stannite Cu₂ZnSnS₄ / r2SCAN / lattice constant a: 5.405 Å / lattice constant c: 10.84 Å; vs lab value: a = 5.427, c = 10.848 Å (kesterite, powder, X-ray diffraction)
Nb₄Mo₃Cr(110) surface (No. 123), film thickness 9.0 Å / SOGGA (remark: doubtful: it includes the strain energy of another functional's geometry) / surface energy: 2.9 J/m²
PdNi2B (Cmcm), Ga substituting for B, 1 in 6 / HSE12s (remark: doubtful: it relaxed to a cell whose proportions differ from the given one's by over 8%) / density of states within about 0.4 eV of the Fermi level: 0.344 states/eV per atom
Li₂TlAsSeS₃ (No. 8) / PBEsol / electron effective mass: 1.09 electron masses
Sc₆FeZn₅ (No. 12) / HSE06 / density of states within about 0.4 eV of the Fermi level: 0.467 states/eV per atom
NiAg₂Cu₄(112̄0) surface (No. 160), film thickness 6.6 Å / r2SCAN / density of states within about 0.2 eV of the Fermi level: 0.391 states/eV per atom / spin polarisation near the Fermi level: -20.42 % / largest spin moment on one atom: 0.881 μB
CrCo₅Al₄(110) surface (No. 123), film thickness 8.0 Å / PBEsol / magnetic moment: 0.2 μB per atom
TaRuCo2 (I4/mmm), (100) surface, 9.2 Å film / PBEsol / calculated band gap: 0.0 eV
Sc₇TaPt₂Pd₄Zn₂ (No. 160), dopants far apart / PBEsol / density of states within about 0.4 eV of the Fermi level: 0.766 states/eV per atom
Y₂Pt₆Al, (001) film, thickness ≈ 12 Å, indices referred to the ordered cell, Au substituted for the outermost Pt / HSE06 (remark: doubtful) / density of states within about 0.2 eV of the Fermi level: 0.390 states/eV per atom
WMo₃P₆As₂ (No. 8) / LDA / density of states within about 0.4 eV of the Fermi level: 0.203 states/eV per atom
La₃Cu₄P₄O₂(101) surface (No. 139), film thickness 7.9 Å / HSE06 / density of states within about 0.2 eV of the Fermi level: 0.185 states/eV per atom
Li2O (Pnma), P substituting for O, 12.5% P / r2SCAN+D3(BJ) / calculated widest gap near the Fermi level: 2.092 eV / calculated gap between filled and empty levels: 0.071 eV; vs lab value: undoped Li2O (Fm-3m): band gap 8.0 eV
Ti₃Ru₂Sn₃ (No. 189) / PBEsol / density of states within about 0.4 eV of the Fermi level: 0.587 states/eV per atom
VNbMo₂O₁₀ (No. 99) / PBEsol / density of states within about 0.4 eV of the Fermi level: 0.284 states/eV per atom / spin polarisation near the Fermi level: -1.82 % / largest spin moment on one atom: 0.409 μB
HfZr₂S₆ (No. 148) / r2SCAN+D3(BJ) / volume: 23 Å³ per atom